* BiGaO3 [Cm]: DFT-r2SCAN density 8.30 g/cm³, energy above competing phases 27 meV/atom, cohesive energy 4.37 eV/atom
* Y2Cu2O5 [Pna21]: DFT-r2SCAN calculated least direct gap 1.46 eV
* Mo10Ag6O33 [P-1]: r²SCAN+rVV10 shear modulus 22 GPa, Young's modulus 60 GPa
* TcBaBr6 [R-3m]: r²SCAN+rVV10 net moment 0.00 μB per atom
* CuSe3S6 [C2]: DFT-PBE energy of formation 0.03 eV per atom
* Zn2Ni3MnO8 [R-3m]: DFT-r2SCAN energy of formation -1.50 eV per atom
* CaF2 [I4/mmm]: DFT-PBE volume 12.4 Å³ per atom [experiment: CaF2 (Fm-3m): volume = 13.58 Å³/atom (diffraction)]
* NaNO2 [Pmmn]: DFT-r2SCAN net moment 0.00 μB per atom
* RhNbK2P2 [Ibam]: r²SCAN+rVV10 net moment 0.00 μB per atom
* CuLi5O3 [P2/m]: r²SCANh net moment 0.00 μB per atom
* Cu2ZnB2S5 [P21]: DFT-HSE06 calculated least direct gap 2.07 eV
* ordered BaTe0.5S1.5 [Pmc2_1]: DFT-HSE06 calculated least direct gap 1.93 eV
* Bi2Ba5O9Cl2 [R32]: DFT-HSE06 calculated band gap 2.02 eV
* AlYH3F9 [R3]: DFT-r2SCAN calculated band gap 8.55 eV
* RhCr [P4/mmm]: DFT-r2SCAN bulk modulus 185 GPa
* SrTl2O4 [Fd-3m]: r²SCAN+rVV10 volume 16.5 Å³ per atom [experiment: SrTl2O4 (Pnma): volume = 14.30 Å³/atom (diffraction)]
* Pd2YLi2As2 [R-3m]: DFT-r2SCAN density 6.44 g/cm³, energy above competing phases -20 meV/atom, cohesive energy 4.00 eV/atom, states at Fermi level 0.20 per eV per atom
* PtTaSi [Pnma]: DFT-r2SCAN density 14.84 g/cm³, energy above competing phases -34 meV/atom, cohesive energy 6.86 eV/atom, states at Fermi level 0.48 per eV per atom
* UAs [Pm-3m]: DFT-PBE energy of formation -0.59 eV per atom [experiment: UAs (Fm-3m): formation enthalpy = -234.3 kJ/mol (298.15 K, National Bureau of Standards selected thermochemical value)]
* SnSe [Cmc2_1]: r²SCAN+rVV10 energy of formation -0.47 eV per atom [experiment: SnSe (Pnma): formation enthalpy = -21.5 kcal/mol, or -0.466 eV/atom (298 K)]
* Ru4Ti3B3 [P6_3mc]: DFT-PBEsol density 8.19 g/cm³, states at Fermi level 0.77 per eV per atom
* Eu2InTaO6 [P21/c]: DFT-r2SCAN volume 13.3 Å³ per atom
* La2SbTe [R-3m]: DFT-r2SCAN energy of formation -1.73 eV per atom
* RbAlO4H4 [I-4]: r²SCAN+rVV10 energy of formation -1.78 eV per atom